Ti47AuIn16 (Cm) by r2SCAN (remark: the magnetic order is undecided) -> largest atomic moment 1.06 μB, magnetisation 0.00 T, size of the spin polarisation at Fermi level 0.00 %
GeSbSe₃ (P3̄1m) by the study of doping limits (r²SCAN+rVV10, against HSE06's band edges) -> p-type doping limit above the valence-band top -0.38 eV
NdZnAsO (P4/nmm) by HSE06 (remark: 4f moments left out) -> net magnetic moment 0.00 μB per atom
LaNb₃O₉ (P2₁/m) by HSE06 -> theoretical least direct gap 5.07 eV, density 4.86 g/cm³, energy above competing phases 77 meV/atom
In₂₇BiP₂₆ (F4̄3m) by r²SCAN with spin-orbit coupling -> spin splitting at the valence edge in r2SCAN 0.000 meV, spin splitting at the conduction edge in r2SCAN 0.000 meV, linear coefficient of the conduction edge's spin splitting in r2SCAN 0.00 eV Å, share of Rashba's pattern in the conduction edge's spins in r2SCAN 0.00 %, valley splitting of the valence edge in r2SCAN 0.000 meV
Ge2Se3 (R-3m) by r²SCAN+rVV10 -> volume 22.1 Å³ per atom
Pt₅ZnAs (P4/mmm) by r²SCAN+rVV10 -> mean surface energy of the equilibrium shape 1.82 J/m², share of the equilibrium shape on its main form of face 31 %, flatness of the equilibrium shape 1.28, elongation of the equilibrium shape 1, sphericity of the equilibrium shape 0.95, formation energy of a 5 nm particle -0.120 eV per atom
CaSnO3 (Pnma) by a hybrid's calculation of manganese's light (HSE06 ΔSCF on r²SCAN+U's structure, scaled to measurement) -> energy of Mn²⁺'s emission 2.044 eV
Al₂Hf₅N₃ (R3̄m), (011̄8) surface plane by r2SCAN -> surface energy 1.93 J/m²
half-Heusler NbIrGe (F-43m) by r2SCAN -> formation energy -0.73 eV per atom
Ca₆Bi₃O₂ (I4/mmm) by r²SCAN+rVV10, with faces that a learned potential relaxed and DFT didn't -> formation energy of a 5 nm particle, from slabs that a learned potential relaxed and DFT didn't -1.665 eV per atom
HfNiAu (I4mm), (211) surface plane, spin-restricted by r2SCAN -> surface energy 2.01 J/m²